Computed values

Within MACE-MPA-0 (machine-learned potential), Hf<sub>2</sub>CCd (space group #160) (remark: without LO-TO splitting) is found to have a highest Γ-point phonon frequency of 424 cm⁻¹.
In2Ga2NSb3 (space group P3m1) was studied in PET-OMAD-S (machine-learned potential), where its ΔE<sub>f</sub> equals 0.12 eV/atom.
Within PET-OMAD-S (machine-learned potential), Cd<sub>4</sub>Hg<sub>4</sub>S<sub>7</sub>Se (space group #156) is found to have a second-order elastic constant C<sub>44</sub> of 12.13 GPa, a ν<sub>VRH</sub> of 0.384, a longitudinal acoustic velocity (polycrystalline average) of 3.498 km s⁻¹, a transverse wave speed c<sub>T</sub> in a polycrystalline solid of 1.521 km s⁻¹ and a Debye temperature (elastic) of 173.9 K.
Within r2SCAN, NbRh<sub>5</sub> intermetallic (space group #65) (-1.2% biaxial strain in the (001) plane) is found to have a density of states N(E) averaged over approximately E<sub>F</sub> ± 0.2 eV of 0.746 states/eV per atom, a total energy per atom referenced to zero strain of 5.791 meV atom⁻¹ and a mean in-plane stress σ<sub>∥</sub> (positive = tensile) of -5.589 GPa.
In4GaAs4Sb (space group I-4m2) (+0.75% biaxial strain in the (001) plane) was studied in PBEsol, where its lowest ω<sub>opt</sub>(Γ) (< 0 if imaginary) equals 34.38 cm⁻¹.
tetragonal germania (-0.75% biaxial strain in the (110) plane) was studied in PET-OMAD-S (machine-learned potential), where its total energy per atom referenced to zero strain equals 2.171 meV atom⁻¹ and its mean in-plane stress σ<sub>∥</sub> (positive = tensile) equals -4.980 GPa.
Ba<sub>2</sub>Zn<sub>2</sub>SiPb (space group #187) (+0.75% shear strain between [1-100] and [11-20]) was studied in HSE06 (remark: without LO-TO splitting), where its highest Γ-point phonon frequency equals 217 cm⁻¹.
Within LDA, rhodium metal (space group #194) (-2% biaxial strain in the (0001) plane) is found to have a mean atomic volume of 12.9 Å³ per atom. In the lab, unstrained Rh (Fm-3m) shows a volume of 13.75 Å³/atom (diffraction).
Cd<sub>2</sub>Zn<sub>2</sub>S<sub>3</sub>Se (space group #38) was studied in PET-OMAD-S (machine-learned potential), where its ΔE<sub>f</sub> equals -0.68 eV/atom.
Cu<sub>2</sub>SnBr<sub>6</sub> (copper tin bromide) (space group #148) (at 4 GPa) was studied in HSE06+D3 (remark: without LO-TO splitting), where its highest Γ-point phonon frequency equals 227 cm⁻¹.
Within HSE06+BSE, magnesia (space group #156) is found to have a real part of the complex refractive index at 589 nm with excitonic effects of 1.802. Measurements on MgO (Fm-3m) find a refractive index of 1.71 (infrared, 1-5 um).
Within r2SCAN, ordered Ta<sub>0.2</sub>Nb<sub>0.8</sub> (space group #139) is found to have a ρλ along the c-axis of 4.867 10⁻¹⁶ Ω m².
LiInTe2 (space group P3m1) was studied in WC, where its conduction-band effective mass equals 0.33 mₑ.
Within PBEsol, W<sub>2</sub>S<sub>5</sub>O (space group #12) is found to have a theoretical band-gap energy of 0.00 eV.
potassium dichloroargentate (space group #115) was studied in M05-2X, where its theoretical E<sub>g</sub> (direct) equals 5.349 eV.
Within PBEsol, TbRu2B2 (space group No. 139) (-1.5% uniaxial strain along [110]) is found to have a density of states N(E) averaged over approximately E<sub>F</sub> ± 0.2 eV of 1.675 states/eV per atom, a degree of spin polarisation around E<sub>F</sub> of -63.15 %, a maximum atom-resolved spin moment of 5.963 Bohr magnetons, a total energy per atom referenced to zero strain of 2.187 meV atom⁻¹ and a uniaxial normal stress (compression negative) of -3.266 GPa.
ordered Cd<sub>0.75</sub>Zn<sub>0.25</sub>Se (space group #160) was studied in HSE06, where its a-axis lattice constant equals 4.260 angstrom, its unit-cell parameter c equals 41.99 angstrom, its volumetric mass density equals 5.423 g/cc, its average nearest-neighbor distance ⟨d<sub>NN</sub>⟩ equals 2.585 angstrom, its shortest center-to-vertex distance in the Se coordination polyhedron equals 2.465 angstrom and its d<sub>max</sub> from Se to its first coordination shell equals 2.658 angstrom.
Within PET-MAD-S 1.6 (machine-learned potential), ordered IrIn<sub>0.2</sub>Al<sub>0.8</sub> (space group #123) (remark: without LO-TO splitting) is found to have a highest Γ-point phonon frequency of 435 cm⁻¹.
In<sub>7</sub>N<sub>3</sub>Sb<sub>4</sub> (space group #146) (at 6 GPa) was studied in PET-OMAD-S (machine-learned potential), where its lowest ω<sub>opt</sub>(Γ) (< 0 if imaginary) equals 26.37 cm⁻¹.
scheelite-type scandium vanadate (space group #88) (+2% biaxial strain in the (110) plane) was studied in r2SCAN, where its theoretical band-gap energy equals 2.62 eV. As measured, unstrained ScVO4 (I41/amd) has an optical gap of 3.49 eV (77 K, lowest band of the luminescence excitation spectrum).
Within r2SCAN, BaAlAgGe2 (space group I-4m2) (on the lattice of BaMgAgGe2) is found to have a density of states N(E) averaged over approximately E<sub>F</sub> ± 0.2 eV of 0.359 states/eV per atom, a Drude ħω_p (rms average over x, y and z) of 2.815 eV, an unscreened plasma energy in the basal plane of 2.856 eV, a ħω_p,c of 2.732 eV, a direction-averaged ρλ of 31.77 10⁻¹⁶ Ω m² and an in-plane ρλ product of 30.76 10⁻¹⁶ Ω m².
Within PBEsol, ordered AlAs<sub>0.2</sub>Sb<sub>0.8</sub> (space group #44) (remark: without LO-TO splitting) is found to have a highest Γ-point phonon frequency of 337 cm⁻¹.
cubic TiS2 (space group Fd-3m) (-0.75% biaxial strain in the (110) plane) was studied in LDA, where its theoretical band-gap energy equals 0.00 eV. Experiment gives unstrained TiS2 (CdI2 type, P-3m1) a band gap of 0.3 eV (single crystal).
Within PBEsol, CaGeP<sub>2</sub>O<sub>8</sub> (space group #12) is found to have a theoretical E<sub>g</sub> (direct) of 4.164 eV.
cubic AlTiSr2O6 (space group #225) was studied in LDA, where its mean atomic volume equals 11.0 Å³ per atom.
Cd<sub>3</sub>In<sub>2</sub>GaP<sub>3</sub>Se<sub>3</sub> (space group #8) (-0.8% biaxial strain in the (010) plane) was studied in PBEsol, where its mean atomic volume equals 25.3 Å³ per atom.
Fe<sub>4</sub>Al<sub>3</sub>Si (iron aluminum silicide) (space group #123) was studied in PET-OMat-S (machine-learned potential), where its Voigt–Reuss–Hill shear modulus equals 98.49 GPa, its E<sub>Hill</sub> equals 249.7 GPa, its second-order elastic constant C<sub>11</sub> equals 264.2 GPa, its second-order elastic constant C<sub>12</sub> equals 143.8 GPa, its second-order elastic constant C<sub>13</sub> equals 133.4 GPa and its second-order elastic constant C<sub>33</sub> equals 261.9 GPa.
Within PBEsol, KB3S5 (space group P1) is found to have a mean atomic volume of 20.4 Å³ per atom.
Within PET-OMat-S (machine-learned potential), SnSi<sub>4</sub>GeC<sub>4</sub> (space group #8) is found to have a ΔE<sub>f</sub> of 0.19 eV/atom.
ordered Sc<sub>0.75</sub>In<sub>0.25</sub>N (space group #65) was studied in LDA, where its theoretical E<sub>g</sub> (direct) equals 0.611 eV.
Within MACE-MPA-0+D3(BJ) (machine-learned potential), ScInWO<sub>6</sub> (scandium indium tungsten oxide) (space group #163) is found to have a lowest ω<sub>opt</sub>(Γ) (< 0 if imaginary) of 95.51 cm⁻¹.
Within SG4, ZrTi<sub>3</sub>Ag<sub>4</sub>In<sub>4</sub> intermetallic (space group #215) is found to have a transverse wave speed c<sub>T</sub> in a polycrystalline solid of 2.196 km s⁻¹ and a Debye temperature (elastic) of 266.9 K.